Calculated properties

Zr5CuSn3 [#193], neutral native Cu interstitial (Cu(i)), supercell size: 36 atoms by PBE => density of states within about 0.4 eV of the Fermi level 0.714 states/eV per atom
Fe3Co3O8 [#166], neutral Fe-on-Co antisite (FeCo) (6-fold site), supercell size: 28 atoms by PBEsol => density of states within about 0.4 eV of the Fermi level 0.764 states/eV per atom, spin polarisation near the Fermi level -87.99 %, net spin moment of the cell 19 μB, largest spin moment on one atom 2.224 μB
lithium [#225] by LAK => density of states within about 0.4 eV of the Fermi level 0.445 states/eV per atom, Drude plasma energy (mean over directions) 7.017 eV, resistivity times mean free path, ρλ (mean over directions) 9.589 10⁻¹⁶ Ω m²; vs expt.: Li (Im-3m): plasma energy = 6.4 eV (Drude fit to optical data)
Au2CdInSn [P-6m2] by r2SCAN => density of states within about 0.4 eV of the Fermi level 0.331 states/eV per atom
Sc3Cd2AgSn3 [#38] by PBE (remark: doubtful) => density of states within about 0.4 eV of the Fermi level 0.686 states/eV per atom
ordered Ta0.5Nb0.5N [#156], Mo replacing Ta (MoTa) (site 3 of 3), 11.1% Mo doping by LAK => density of states within about 0.4 eV of the Fermi level 0.127 states/eV per atom
V2CN [#123], B replacing C (B(C)), 1 in every 8 substituted by PBE => density of states within about 0.4 eV of the Fermi level 0.674 states/eV per atom
VCr2SeSTe4, neutral Cr-on-Te antisite (Cr(Te)) (site 2 of 4) in a sheet, supercell size: 27 atoms by r2SCAN (remark: not the ground state; doubtful) => density of states within about 0.4 eV of the Fermi level 0.447 states/eV per atom, spin polarisation near the Fermi level 14.80 %, net spin moment of the cell 14.64 μB, largest spin moment on one atom 2.822 μB